Simulation summary

According to DFT-r2SCAN, rock-salt SrO (space group Fm-3m) has an energy of formation of -3.0 eV/atom. In the lab, SrO (Fm-3m) shows a formation enthalpy of -141.1 kcal/mol, or -3.059 eV/atom (298 K).

According to DFT-r2SCAN, Ru<sub>2</sub>TaTi (space group Fm-3m) has an energy of formation of -0.6 eV/atom.

At the DFT-r2SCAN level, InHo<sub>3</sub>As<sub>4</sub> (space group Pm-3m) shows an energy of formation of -1.3 eV/atom.

At the DFT-r2SCAN level, Ti<sub>2</sub>NH<sub>2</sub> (space group P-3m1) shows an energy of formation of -1.1 eV/atom.

According to DFT-PBEsol, BeOsYH<sub>6</sub> (space group F-43m) has an energy of formation of -0.2 eV/atom.

At the r2SCAN+rVV10 level, La<sub>2</sub>GeBr<sub>2</sub> (space group P-3m1) shows an energy of formation of -1.7 eV/atom.

At the r2SCAN+U level, FeLiNa<sub>2</sub>F<sub>6</sub> (space group Fm-3m) shows an energy of formation of -2.9 eV/atom.

According to DFT-PBEsol, Al<sub>6</sub>Si<sub>4</sub>Sb (space group R-3c) has an energy of formation of 0.2 eV/atom.

At the DFT-r2SCAN level, BaCs<sub>2</sub>F<sub>4</sub> (space group Cmmm) shows an energy of formation of -3.3 eV/atom.

At the r2SCAN+rVV10 level, SrCuGe (space group P63/mmc) shows an energy of formation of -0.5 eV/atom.

According to DFT-r2SCAN, BaSi<sub>2</sub>O<sub>5</sub> (space group Pmn2<sub>1</sub>) (no spin) has an energy of formation of -3.2 eV/atom. Measurements on BaSi2O5 (Pnma) find a formation enthalpy of -585.5 kcal/mol (298 K).

At the r2SCAN+rVV10 level, LiTe<sub>2</sub> (space group I4/mmm) shows an energy of formation of -0.5 eV/atom.

At the DFT-r2SCAN level, TaNS (space group Pmmn) shows an energy of formation of -1.2 eV/atom.

According to r2SCAN+rVV10, Ga<sub>2</sub>S<sub>3</sub> (space group R3m) has an energy of formation of -0.8 eV/atom. Experiment gives Ga2S3 (Cc) a formation enthalpy of -122.8 kcal/mol, or -1.065 eV/atom (298 K).

At the r2SCAN+rVV10 level, CdLuCsSe<sub>3</sub> (space group Cmcm) shows an energy of formation of -1.6 eV/atom.

At the DFT-r2SCAN level, Fe<sub>3</sub>Si (space group P6<sub>3</sub>/mmc) shows an energy of formation of -0.2 eV/atom. Measurements on Fe3Si (Fm-3m) find a formation enthalpy of -80.39 kJ/mol (298 K, calorimetry by Körber and Oelsen).

According to DFT-r2SCAN, PdCu<sub>2</sub>Cs<sub>4</sub>S<sub>6</sub> (space group C2/m) has an energy of formation of -0.9 eV/atom.

According to DFT-r2SCAN, MoBeY<sub>2</sub>O<sub>7</sub> (space group Cm) has an energy of formation of -3.0 eV/atom.

At the r2SCAN+rVV10 level, La<sub>2</sub>Ge<sub>2</sub>Br (space group R-3m) shows an energy of formation of -1.2 eV/atom.

According to r2SCAN+D3, Na2BeH4 (space group Fddd) has an energy of formation of -0.3 eV/atom.

According to r2SCAN+rVV10, ordered InI<sub>0.5</sub>Br<sub>0.5</sub> (space group P4/mmm) has an energy of formation of -0.6 eV/atom.

At the rev-vdW-DF2 level, AuRb<sub>2</sub>Cl<sub>6</sub> (space group Cmmm) shows an energy of formation of -1.1 eV/atom.

According to DFT-r2SCAN, KTlC<sub>4</sub>N<sub>4</sub> (space group I4<sub>1</sub>/a) has an energy of formation of 0.3 eV/atom.

According to DFT-r2SCAN, MgPt (space group Pm-3m) has an energy of formation of -0.9 eV/atom. As measured, MgPt (P213) has a formation enthalpy of -157 kJ/mol (give or take 0.022, at 298 K, by solution calorimetry).